| crystal | symmetry | system | measured | functional | remark | calculated smallest direct gap [eV] |
|---|---|---|---|---|---|---|
| Ge8 S3 Se3 Te2 | Cm | two-dimensional (2D) nanosheet, 1-layer | - | DFT-HSE06 | - | 1.715 |
| Al2 In1 N5 Sc2 | Imm2 | - | - | HSE12 | - | 3.082 |
| Cd1 Mg2 Se3 (010) | Cc | thickness t = 12.7 Å | - | N12-SX | - | 3.203 |
| Ca2CdSb2 | Pnma | (110) surface, 7.7 Å film | - | BEEF-vdW | - | 0.561 |
| HfSnSSe3 | Pm | - | - | HSE06+D3(BJ) | doubtful | 1.348 |
| I5 Li1 Na4 (100) | Immm | thickness t = 4.4 Å | - | HSE12 | - | 4.822 |
| Cd1 Cu2 S4 Si1 (100) | I4̄2m | thickness t = 10.8 Å | bulk Cd1 Cu2 S4 Si1 (orthorhombic, Pmn21): band gap = 2.45 eV | HISS | - | 2.660 |
| Al2Se5 | C2/m | sheet, 1 layer | - | N12-SX | - | 2.591 |
| Cu2HfS3 | P21/m | (010) surface, 3.6 Å film | - | DFT-HSE06 | - | 2.248 |
| Ag2 Cu1 P1 S4 (100) | I4̄ | thickness t = 5.5 Å | - | DFT-PBEsol | - | 1.742 |
| Hg5 S3 Se2 (100) | C2 | thickness t = 9.5 Å | - | HISS+SOC | - | 2.362 |
| Cs1 S2 Sc1 (112̄0) | R3m | thickness t = 13.4 Å | - | DFT-HSE06 | - | 2.893 |
| Cl1 Cs1 F2 (001) | Pnnm | thickness t = 9.7 Å | - | DFT-HSE06 | - | 5.820 |
| Li4 N2 Zn1 (112̄0) | R3̄m | thickness t = 5.4 Å | - | HSEsol | - | 1.991 |
| ilmenite-type ZnGeO3 | R-3 | (10-11) surface, 12.4 Å film | - | HSEsol | - | 3.539 |
| tetragonal potassium borohydride | - | - | - | DFT (LDA) | - | 5.681 |
| Sc4GeTe4 | C2/m | (110) surface, 11.3 Å film | - | DFT-r2SCAN | - | 0.641 |
| Ga1 In1 Se2 | Pmm2 | two-dimensional (2D) nanosheet, 1-layer | - | HSE06+D3 | - | 2.613 |
| Al2 Ga3 P5 (100) | C2 | thickness t = 12.9 Å | - | DFT-HSE06 | - | 1.996 |
| Ag1 Cl6 Cs2 Ga1 (110) | Fm3̄m | thickness t = 10.8 Å | - | DFT-r2SCAN | - | 2.206 |
| BaSbO2Cl | Cmcm | (100) surface, 5.8 Å film | - | DFT-HSE06 | - | 3.330 |
| Al1 Ba1 Ga1 Te4 | - | (100)-cut slab, slab thickness of about 8 Å, indexed in the ordered cell, Te atoms nearest the surface replaced with S | - | TASK | - | 3.307 |
| H2 O6 P2 Zr1 | P3̄ | two-dimensional (2D) nanosheet, 1-layer | - | r2SCAN+D3(BJ) | - | 5.418 |
| I1 Sc1 Te1 | P3m1 | two-dimensional (2D) nanosheet, 4L | - | rVV10 | doubtful: the gap is so narrow that the bands may be crossed or inverted | 0.400 |
| Al2 As1 Ga1 Sb2 (010) | Cm | thickness t = 8.5 Å | - | DFT-HSE06 | - | 1.570 |
| GaAlNAs | P2221 | (110) surface, 3.6 Å film | - | DFT-HSE06 | - | 3.350 |
| SrSn2Te3 | Pmc21 | (110) surface, 8.0 Å film | - | DFT-HSE06 | - | 1.392 |
| I3 K2 Rb1 | Immm | - | - | vdW-DF3-opt1 | - | 3.873 |
| Cl1 Cs1 F6 (112̄0) | R3̄ | thickness t = 3.9 Å | - | DFT-HSE06 | - | 4.329 |
| S3 Sn1 Zr1 (010) | Pnma | thickness t = 7.4 Å | bulk S3 Sn1 Zr1 (Pnma): band gap = 1.16 eV (powder, optical measurement) | SG4 | - | 1.686 |
| Mg₂C₃ (magnesium sesquicarbide) | Pnnm | (100)-oriented surface, thickness t = 13.2 Å | - | DFT-HSE06 | - | 2.083 |
| Pb4SnSe5 | C2/m | (100) surface, 12.4 Å film | - | DFT-r2SCAN | - | 1.021 |